r2SCAN meta-GGA run on In5Os(BO3)6 (space group P321, trigonal) finished: shear modulus G = 78 GPa, E-modulus = 204 GPa
r2SCAN+U run on Cu2Ni3O2(TeO3)2 (space group R-3m) finished: shear modulus G = 24 GPa, E-modulus = 65 GPa
r2SCAN meta-GGA run on Y2Mg2Ru (space group I4/mmm, tetragonal) finished: shear modulus G = 31 GPa, E-modulus = 79 GPa
r2SCAN meta-GGA run on Sc4Ti3ReN8 (space group R-3m, rhombohedral) finished: shear modulus G = 181 GPa, E-modulus = 442 GPa
r2SCAN meta-GGA run on LiCoSi2O6 (space group C2/c, monoclinic) finished: shear modulus G = 90 GPa, E-modulus = 226 GPa
r2SCAN+rVV10 run on CsLi4AlAs2S (space group Cmce, orthorhombic) finished: shear modulus G = 27 GPa, E-modulus = 63 GPa
r2SCAN meta-GGA run on NbVC2 (space group P6_3/mmc, hexagonal) finished: shear modulus G = 196 GPa, E-modulus = 486 GPa
r2SCAN+U run on cuprite (cuprous oxide) finished: shear modulus G = 5 GPa, E-modulus = 15 GPa; vs measured: shear modulus 10.3 GPa (single crystal, ultrasonic), Young's modulus 30.12 GPa (cuprite)
r2SCAN meta-GGA run on UCr4C4 (space group I4/m, tetragonal) finished: shear modulus G = 118 GPa, E-modulus = 293 GPa
r2SCAN+D4 run on GaSbTe (space group Pbam, orthorhombic) finished: shear modulus G = 13 GPa, E-modulus = 31 GPa
r2SCAN meta-GGA run on Mn4AlSb4 (space group I4/m) finished: shear modulus G = 18 GPa, E-modulus = 47 GPa
r2SCAN+rVV10 run on Rh4SnBi4Sb3 (space group P1, triclinic) finished: shear modulus G = 43 GPa, E-modulus = 113 GPa
r2SCAN+rVV10 run on Lu2CdSe4 (space group Pnma, orthorhombic) finished: shear modulus G = 27 GPa, E-modulus = 70 GPa
r2SCAN meta-GGA run on SmAu4Si2 (space group Cmmm) finished: shear modulus G = 35 GPa, E-modulus = 96 GPa
r2SCAN meta-GGA run on CdI2-type palladium ditelluride finished: shear modulus G = 22 GPa, E-modulus = 58 GPa
r2SCAN meta-GGA run on CsKSr2Mg8Al6Si2N16 (space group P2/m, monoclinic) finished: shear modulus G = 81 GPa, E-modulus = 200 GPa
r2SCAN meta-GGA run on Sr6NbO8 (space group Fm-3m, cubic) finished: shear modulus G = 57 GPa, E-modulus = 142 GPa
r2SCAN meta-GGA run on LaSn (space group Pnma, orthorhombic) finished: shear modulus G = 34 GPa, E-modulus = 86 GPa
r2SCAN meta-GGA run on Sc5Ni3 (space group P4/ncc) finished: shear modulus G = 24 GPa, E-modulus = 66 GPa
r2SCAN+U run on Li2Fe2Mo3O12 (space group Pbcn, orthorhombic) finished: shear modulus G = 22 GPa, E-modulus = 60 GPa
r2SCAN meta-GGA run on FeNiSi4 (space group P4/mmm, tetragonal) finished: shear modulus G = 73 GPa, E-modulus = 194 GPa
r2SCAN+rVV10 run on TeSeO4 (space group Pca2_1, orthorhombic) finished: shear modulus G = 21 GPa, E-modulus = 52 GPa
r2SCAN meta-GGA run on La2Hf3 (space group Cmcm, orthorhombic) finished: shear modulus G = 24 GPa, E-modulus = 59 GPa
r2SCAN meta-GGA run on TaVB2 (space group Cmcm, orthorhombic) finished: shear modulus G = 233 GPa, E-modulus = 552 GPa
r2SCAN+rVV10 run on La4SiTe3 (space group Pm-3m, cubic) finished: shear modulus G = 32 GPa, E-modulus = 82 GPa
r2SCAN meta-GGA run on SrRu2Al2B (space group P4/mmm, tetragonal) finished: shear modulus G = 85 GPa, E-modulus = 204 GPa
r2SCAN+rVV10 run on stannite-type Cu2CoSiS4 finished: shear modulus G = 38 GPa, E-modulus = 100 GPa
r2SCAN meta-GGA run on La2CuGa3 (space group P-6m2, hexagonal) finished: shear modulus G = 34 GPa, E-modulus = 88 GPa
r2SCAN+rVV10 run on Hg3Al6Ge2SiAs12 (space group I222, orthorhombic) finished: shear modulus G = 39 GPa, E-modulus = 99 GPa
r2SCAN meta-GGA run on LiIrPd3Zn3 (space group Cmme, orthorhombic) finished: shear modulus G = 66 GPa, E-modulus = 174 GPa
r2SCAN meta-GGA run on CaMg7Si8As16 (space group P1, triclinic) finished: shear modulus G = 28 GPa, E-modulus = 74 GPa
r2SCAN meta-GGA run on erbium oxyselenide (space group P-3m1, trigonal) finished: shear modulus G = 73 GPa, E-modulus = 184 GPa